First-principles data

compound  space group  case  functional  result  experiment
Cu2Mo3Se4  P-1  -  RPBE  RPBE Ead(OH) 0.51 eV; RPBE Ead(OOH) 3.75 eV; ΔE_OH* − ΔE_OOH* calculated with RPBE -3.24 eV  -
rhombohedral MoSe2  R3m  -  QSGW with the vertex  fundamental gap from vertex-corrected quasiparticle self-consistent GW 1.05 eV; vertex-corrected QSGW direct band gap 1.94 eV  MoSe2 (2H, P63/mmc): smallest direct gap = 1.6 eV; MoSe2 (3-layer polytype, R3m): optical gap = 1.4 eV (nanostructure, 2 layers, 4 K, photoluminescence)
orthorhombic Ru7RhGe12  P2_12_12  (011)-oriented surface  learned potential, on a structure that it relaxed and DFT didn't  H adsorption energy from a machine-learned potential (geometry optimized with that potential, not DFT) -0.75 eV; S adsorption energy from a machine-learned potential (geometry optimized with that potential, not DFT) -1.49 eV; E_ads(H) − E_ads(S) from an MLIP (MLIP-relaxed structure, no DFT relaxation) 0.74 eV  -
Li2Ba2AgAsTe2  P63/mmc  neutral Te vacancy, Te-rich  r²SCAN+rVV10  defect formation enthalpy ΔHf 4.5 eV  -
monoclinic Ti10NbV17S48  C2/m  (001)-oriented surface  r²SCAN  workfunction 5.4 eV  -
tetragonal Co2Ni5In  I4/mmm  -  r²SCAN  incompressibility 188 GPa  -
orthorhombic BaCuInS3  Pna2_1  -  r²SCAN+rVV10  theoretical density 4.71 g/cm3; E_hull (compound itself excluded from the hull) 77 meV/atom; E_coh per atom 4.22 eV/atom  -
tetragonal V3WRe5Al  I4/mmm  -  LDA  shear modulus G 143 GPa; elastic modulus 372 GPa  -
cubic CaPtBi  F-43m  -  r²SCAN+rVV10  shear modulus G 29 GPa; elastic modulus 78 GPa  -
trigonal NaCu9  P-3  -  r²SCAN+rVV10  mean atomic volume 15 Å³/atom  -
monoclinic ThB2O5  P2_1/c  -  PBE0  calculated Eg^dir 7.47 eV; calculated energy gap including spin-orbit interaction 7.42 eV; theoretical density 6.89 g/cm3; E_hull (compound itself excluded from the hull) 23 meV/atom  ThB2O5 (monoclinic, C2/m): density = 5.53 g/cm³
tetragonal Ba12PbZn12ZrS28  I4/m  (211)-oriented surface  r²SCAN  surface energy per unit area 0.5 J/m2  -
Zn(OH)Cl  Pbca  -  r²SCAN+rVV10  shear modulus G 14 GPa; elastic modulus 39 GPa  -
Pr5As2O10Cl  C2/m  -  r²SCAN  mean atomic volume 16 Å³/atom  -
cubic CaO2  Pa-3  -  r²SCAN  splitting between the lowest and next conduction bands at the conduction band minimum 0.00 eV; smallest separation ΔE_min to the next band for near-edge hole states 0.00 eV; hole effective mass in the lightest direction 3.05 m₀; hole effective mass in the heaviest direction 3.05 m₀; energy separation between the VBM and the opposite-spin valence band edge 0.00 eV; energy separation between the highest and second-highest valence bands at the VBM k-point 0.00 eV  -
monoclinic CaGa2O4  -  -  r²SCAN  mean atomic volume 13 Å³/atom  volume = 13.29 Å³/atom (diffraction)